crystal & symmetry & case & functional & result & experiment \\
\hline
ScNbN2I2 & P-6m2 & - & PBE+D3(BJ) & lattice constant a 3.546 Å; lattice constant c 10.68 Å; density 5.992 g/cm³; mean distance to the nearest neighbour 2.278 Å; shortest distance from I to its first shell of neighbours 2.850 Å; longest distance from I to its first shell of neighbours 2.850 Å & - \\
MoWP2I2 & Pmc21 & +1% uniaxial strain along [001] & r²SCAN+D3(BJ) & lattice constant a 3.424 Å; lattice constant b 12.65 Å; lattice constant c 6.243 Å; density 7.315 g/cm³; mean distance to the nearest neighbour 2.524 Å; shortest distance from W to its first shell of neighbours 2.421 Å & - \\
KH2N & I-4 & at 2 GPa & r2SCAN meta-GGA & lattice constant a 6.550 Å; lattice constant c 12.00 Å; density 1.423 g/cm³; mean distance to the nearest neighbour 1.449 Å; mean distance from the K site to its first shell of neighbours 2.900 Å & KH2N (P21/m) at ambient pressure: density = 1.62 g/cm³ \\
rorisite (CaFCl) & - & - & DFT (PBEsol) & lattice constant a 3.851 Å; lattice constant c 6.751 Å; density 3.135 g/cm³; mean distance to the nearest neighbour 2.536 Å & a = 3.89, c = 6.81 Å (X-ray diffraction) \\
FeMnBi2O6 & R3 & +3% biaxial strain in the (0001) plane & DFT (PBEsol) & lattice constant a 5.656 Å; lattice constant c 12.92 Å; density 8.697 g/cm³; mean distance to the nearest neighbour 2.041 Å; shortest distance from O to its first shell of neighbours 1.942 Å; longest distance from O to its first shell of neighbours 2.111 Å & - \\
FeVP2S6 & C2 & at 3 GPa & rVV10 & lattice constant a 5.757 Å; lattice constant b 10.35 Å; lattice constant c 6.379 Å; density 3.298 g/cm³; mean distance to the nearest neighbour 2.128 Å; shortest distance from Fe to its first shell of neighbours 2.387 Å & - \\
Cu2CaSrSb2 & P-3m1 & -2% uniaxial strain along [0001] & DFT (PBE) & lattice constant a 4.526 Å; lattice constant c 8.387 Å; density 5.562 g/cm³; mean distance to the nearest neighbour 2.851 Å; shortest distance from Ca to its first shell of neighbours 3.240 Å; longest distance from Ca to its first shell of neighbours 3.291 Å & - \\
Nb4TaN5 & Cm & -3% uniaxial strain along [001] & r2SCAN meta-GGA & lattice constant a 7.742 Å; lattice constant b 2.971 Å; lattice constant c 9.736 Å; density 9.687 g/cm³; mean distance to the nearest neighbour 2.172 Å; shortest distance from N to its first shell of neighbours 2.160 Å & - \\
SnVSe4 & P2/m & +3.6% uniaxial strain along [001] & PBE+D3(BJ) & lattice constant a 5.614 Å; lattice constant b 3.512 Å; lattice constant c 6.886 Å; density 5.947 g/cm³; mean distance to the nearest neighbour 2.542 Å; shortest distance from V to its first shell of neighbours 2.487 Å & - \\
InCuO2 & P4mm & at 8 GPa & DFT (PBE) & lattice constant a 3.926 Å; lattice constant c 2.991 Å; density 7.580 g/cm³; mean distance to the nearest neighbour 2.087 Å; shortest distance from O to its first shell of neighbours 1.963 Å; longest distance from O to its first shell of neighbours 2.461 Å & - \\
Mg5Zn3O8 & R3m & -0.75% biaxial strain in the (0001) plane & DFT (PBEsol) & lattice constant a 2.974 Å; lattice constant c 58.79 Å; density 4.929 g/cm³; mean distance to the nearest neighbour 2.103 Å; shortest distance from Mg to its first shell of neighbours 2.089 Å; longest distance from Mg to its first shell of neighbours 2.106 Å & - \\
Ni2Hf2GeSi3 & Pm & +1% uniaxial strain along [100] & DFT (PBE) & lattice constant a 5.583 Å; lattice constant b 3.682 Å; lattice constant c 6.403 Å; density 7.962 g/cm³; mean distance to the nearest neighbour 2.435 Å; shortest distance from Si to its first shell of neighbours 2.301 Å & - \\
InSc2Y9N12 & C2/m & - & DFT (PBE) & lattice constant a 5.924 Å; lattice constant b 10.26 Å; lattice constant c 11.28 Å; density 5.770 g/cm³; mean distance to the nearest neighbour 2.380 Å; β of the conventional cell 100.1 ° & - \\
SiGe7 & Cm & +1% biaxial strain in the (010) plane & r2SCAN meta-GGA & lattice constant a 14.97 Å; lattice constant b 3.957 Å; lattice constant c 6.947 Å; density 4.889 g/cm³; mean distance to the nearest neighbour 2.440 Å; shortest distance from Ge to its first shell of neighbours 2.424 Å & - \\
Mo3WS4Se4 & Pm & -2% biaxial strain in the (001) plane & PBE+D3(BJ) & lattice constant a 5.446 Å; lattice constant b 3.148 Å; lattice constant c 12.60 Å; density 7.040 g/cm³; mean distance to the nearest neighbour 2.430 Å; shortest distance from Se to its first shell of neighbours 2.511 Å & - \\
FeBi2ScO6 & R3 & +2.4% biaxial strain in the (0001) plane & DFT (PBEsol) & lattice constant a 5.779 Å; lattice constant c 13.81 Å; density 7.668 g/cm³; mean distance to the nearest neighbour 2.072 Å; shortest distance from Sc to its first shell of neighbours 2.062 Å; longest distance from Sc to its first shell of neighbours 2.202 Å & - \\
MoHfO5 & I4mm & at 7.5 GPa & DFT (PBEsol) & lattice constant a 5.231 Å; lattice constant c 9.207 Å; density 4.672 g/cm³; mean distance to the nearest neighbour 1.826 Å; shortest distance from Hf to its first shell of neighbours 1.928 Å; longest distance from Hf to its first shell of neighbours 1.981 Å & - \\
NaFeF3 & Cmcm & +1% biaxial strain in the (010) plane & DFT (PBE) & lattice constant a 3.178 Å; lattice constant b 10.33 Å; lattice constant c 7.550 Å; density 3.638 g/cm³; mean distance to the nearest neighbour 2.146 Å; shortest distance from Na to its first shell of neighbours 2.334 Å & NaFeF3 (Cmcm): a = 3.138, b = 10.209, c = 7.459 Å (on the paper's own axes) \\
SnTi2PbS6 & P4/mmm & - & DFT (PBEsol) & lattice constant a 4.692 Å; lattice constant c 9.391 Å; density 4.932 g/cm³; mean distance to the nearest neighbour 2.537 Å & - \\
SnPb2Se2Te & P3m1 & at 1.5 GPa & DFT (PBE) & lattice constant a 4.396 Å; lattice constant c 10.77 Å; density 7.546 g/cm³; mean distance to the nearest neighbour 3.072 Å & - \\
InAlPAs & Pmm2 & at 1.5 GPa & DFT (PBE) & lattice constant a 4.077 Å; lattice constant b 4.107 Å; lattice constant c 5.801 Å; density 4.234 g/cm³; mean distance to the nearest neighbour 2.457 Å; shortest distance from In to its first shell of neighbours 2.558 Å & - \\
LiAgMn2O4 & P2/m & spins ferromagnetic & DFT (PBE) & lattice constant a 5.561 Å; lattice constant b 2.858 Å; lattice constant c 6.140 Å; density 5.365 g/cm³; mean distance to the nearest neighbour 2.006 Å; β of the conventional cell 113.7 ° & - \\
GaAlP2 & R3m & +3% uniaxial strain along [1-100] & DFT (PBE) & lattice constant a 3.974 Å; lattice constant c 18.97 Å; density 3.106 g/cm³; mean distance to the nearest neighbour 2.386 Å; shortest distance from Al to its first shell of neighbours 2.382 Å; longest distance from Al to its first shell of neighbours 2.413 Å & - \\
IrMn & P4/mmm & - & DFT (PBEsol) & lattice constant a 2.664 Å; lattice constant c 3.572 Å; density 16.19 g/cm³; mean distance to the nearest neighbour 2.596 Å; shortest distance from Ir to its first shell of neighbours 2.596 Å; longest distance from Ir to its first shell of neighbours 2.664 Å & a = 2.726, c = 3.643 Å (diffraction) \\